formula  symmetry  case  method  remark  result  lab value
rhombohedral CsInBr3(10-10) surface  R-3, #148  4.7 Å film  LDA  -  electron affinity 3.54 eV  -
tetragonal Sr2Si2S5O  I4/mmm, #139  -  WC  doubtful: it includes the strain energy of another functional's geometry  SrSiO3–SrSiS3 mixing energy (Pm-3m endmembers as reference) 50.34 meV atom⁻¹  -
tetragonal SrRh2As2(100) surface  I4/mmm, #139  4.0 Å film  r²SCAN  -  surface formation energy 1.02 J/m2  -
trigonal ScHf2N3  P-3m1, #164  vanadium at the Hf position, 1 in 8  GGA-PBEsol  -  mean density of states in a window of roughly ±0.4 eV centred on E_F 0.276 states/eV per atom; spin polarisation of the electronic states near the Fermi level -1.36 %; M_tot per cell 1.243 μ_B; largest local magnetic moment (spin contribution) 1.145 μ_B  -
Hf4MoGe3  I4/mcm  (101) surface, 7.0 Å film  r²SCAN  -  work function Φ 3.70 eV  -
monoclinic CaMg2Au2  P2/m, #10  Pd at the Au position (PdAu), 1 in 12  r²SCAN  -  energy of substitution 0.04 eV  -
V3Mo4  R-3  W substituting for Mo (next to 2 Mo and 6 V), 1 in 16  OFR2  -  mean density of states in a window of roughly ±0.4 eV centred on E_F 0.760 states/eV per atom  -
Cs2Sb  Pnma  (110) surface, 8.8 Å film  HISS  -  ionization energy 1.40 eV  -
ScWO4  Cmmm  -  MS-PBEl  -  mean density of states in a window of roughly ±0.2 eV centred on E_F 0.311 states/eV per atom  -
rhombohedral W6Ni7(10-11) surface  R-3m, #166  8.0 Å film  HSE  -  work function Φ 4.56 eV  -
Sn3S5Se  -  Bi at the S position (BiS) (site 2 of 2) in a sheet, 1 in 20  HSE  doubtful: differences from other cells or methods may come from unequal k-meshes, smearings or other settings  calculated largest E_g near the Fermi energy 0.621 eV; calculated HOMO-LUMO energy gap ΔE_HL 0.399 eV  -
tetragonal BaMgPt2Al(100) surface  I-4m2, #119  4.3 Å film  r²SCAN  -  calculated electronic band gap 0.00 eV  -
rhombohedral Fe3AlN4  R3m, #160  neutral Fe vacancy (VFe) (site 1 of 3), 32-atom cell, from the pure elements  SevenNet-0 (machine-learned potential)  -  energy of formation 1.39 eV  -
hexagonal SrPdAs  P63/mmc, #194  Ag at the Pd position (AgPd), 1 in 8  optB88-vdW  doubtful  mean density of states in a window of roughly ±0.4 eV centred on E_F 0.603 states/eV per atom  -
HfZr2MoC4  C2/m  -  PET-OMat-S (machine-learned potential)  -  E_form -0.71 eV atom⁻¹  -
tetragonal Zr3Co2Cu(110) surface  P4/mmm, #123  9.0 Å film  MACE-MPA-0 (machine-learned potential)  -  surface formation energy 1.41 J/m2  -
HfZn8  I4/mmm  (100) surface, 8.3 Å film  r2SCAN+SOC  -  work function Φ 4.35 eV  -
cubic La4Po3Te  Pm-3m, #221  -  BEEF-vdW  -  calculated electronic band gap 0.00 eV  -
cubic Sc6Si2C(111) surface  Fm-3m, #225  20.0 Å film  HSE12s  -  work function Φ 3.77 eV  -
monoclinic GdBiO4  C2/c, #15  Sb at the Bi position (SbBi), 1 in 4  HSE  doubtful  calculated largest E_g near the Fermi energy 2.566 eV  -
tetragonal RbKCa2Sb2  P4mm, #99  Ba at the Rb position (BaRb), 1 in 4  r2SCAN0  -  calculated HOMO-LUMO energy gap ΔE_HL 0.000 eV  -
orthorhombic VAlF5  Immm, #71  -  r²SCAN  -  E_form -3.48 eV atom⁻¹  -
Co3Pt5  P4/mmm  -  MACE-MPA-0 (machine-learned potential)  -  lowest zone-centre optic mode frequency (negative when imaginary) 51.69 cm^-1  -
Li3TaO4  I-43m  neutral O vacancy (next to 3 Li and 3 Ta), 32-atom cell  evGW0@PBEsol  doubtful  calculated largest E_g near the Fermi energy 3.597 eV  undoped Li3TaO4 (alloy, Fm-3m): band gap = 4.65 eV
rhombohedral Co3Al4(0001) surface  R-3m, #166  12.8 Å film  GGA-PBEsol  -  mean density of states in a window of roughly ±0.2 eV centred on E_F 0.679 states/eV per atom  -
tetragonal Sr2Cu2CoO2Se2  I4/mmm, #139  -  HSE  -  largest local magnetic moment (spin contribution) 2.698 μ_B  -
tetragonal CaGa2Al2(100) surface  P4/nmm, #129  6.4 Å film  rVV10  doubtful: it includes the strain energy of another functional's geometry  surface formation energy 0.81 J/m2  -
orthorhombic LaRh2P2  Fmmm, #69  Te at the P position (TeP) (4-fold site), 1 in 12  r²SCAN  -  energy of substitution 2.08 eV  -
rhombohedral Cd2Zn2S3Se(11-20) surface  R3m, #160  6.0 Å film  HISS  -  calculated electronic band gap 3.27 eV  -
Ti3Rh2Pd  P4/mmm  (110) surface, 4.1 Å film  HSE  -  mean density of states in a window of roughly ±0.2 eV centred on E_F 0.830 states/eV per atom  -
trigonal In6N3PAs2  P3m1, #156  -  LDA  -  mean density of states in a window of roughly ±0.4 eV centred on E_F 0.145 states/eV per atom  -
hexagonal CaIrO3  P6322, #182  S at the O position (SO), 1 in 18  HSEsol  -  mean density of states in a window of roughly ±0.4 eV centred on E_F 0.317 states/eV per atom  -